DFT results

Compound, Symmetry, System, Theory, Result, experiment
NiRu, "R-3m, #166", -, PBEsol, cell volume per atom 12 Å³ per atom, -
Al2CuNiPt2Ti2, "P-4m2, #115", -2% uniaxial deformation along [001], SG4, cell volume per atom 14 Å³ per atom, -
RhCr, "Pmma, #51", under an applied pressure of 4 GPa, PBEsol, average DOS within approximately ±0.2 eV of the Fermi level 0.974 states/eV per atom; mean carrier speed at the Fermi energy 3.588 10⁵ m/s, -
BiMoBaO6, "P312, #149", lattice parameters set to BaMoSbO6 values, PBEsol, lowest zone-centre optic mode frequency (negative when imaginary) 16.55 cm-1, -
MnCr2Zr, "F-43m, #216", -, PBEsol, average DOS within approximately ±0.2 eV of the Fermi level 0.706 states/eV per atom; mean carrier speed at the Fermi energy 3.943 10⁵ m/s; Hill-averaged shear modulus G_H 72.16 GPa; isotropic Young's modulus in the Voigt–Reuss–Hill (VRH) scheme 194.0 GPa; elastic modulus C11 394.0 GPa; elastic modulus C12 114.6 GPa, -
SnNb2Se6, "P-3m1, #164", -, rev-vdW-DF2, calculated band gap 0.0 eV, -
GaS, "R-3m, #166", -, PBEsol+D3(BJ), formation energy from the elements -0.7 eV atom⁻¹, GaS (P63/mmc): formation enthalpy -209.2 kJ/mol (298 K)
Tl2GeClBr3, "Immm, #71", -, HSE06, calculated band gap 1.7 eV, -
RhV, "P4/mmm, #123", -, LDA, cell volume per atom 13 Å³ per atom, volume 13.58 Å³/atom (diffraction)
MoMnTa8, "P-1, #2", -, PET-OMat-S (machine-learned potential), "speed of sound (shear waves, polycrystal) 1.886 km/s; Debye characteristic temperature from elastic data 244.9 K", -
Zr2MgC, "R-3m, #166", -, PET-OMAD-S (machine-learned potential), "elastic modulus C44 34.47 GPa; ν_H 0.244; longitudinal wave velocity of the polycrystalline aggregate 5.349 km/s; speed of sound (shear waves, polycrystal) 3.114 km/s; Debye characteristic temperature from elastic data 389.6 K", -
Pd2CuIn, P4/mmm, -, r2SCAN, formation energy from the elements -0.4 eV atom⁻¹, -
HfTiGe4, Amm2, -, PET-OMat-S (machine-learned potential), compression modulus 105 GPa, -
ZnIr2Mo, "Cmmm, #65", -, HSE06, cell volume per atom 14 Å³ per atom, -
Al8PtPd3, "Pm-3m, #221", -, r2SCAN, compression modulus 127 GPa, -
MoO2Cl2, Pmc21, -, r2SCAN+rVV10, highest phonon frequency at q = 0 for the cell used in the calculation 984.4 cm-1, -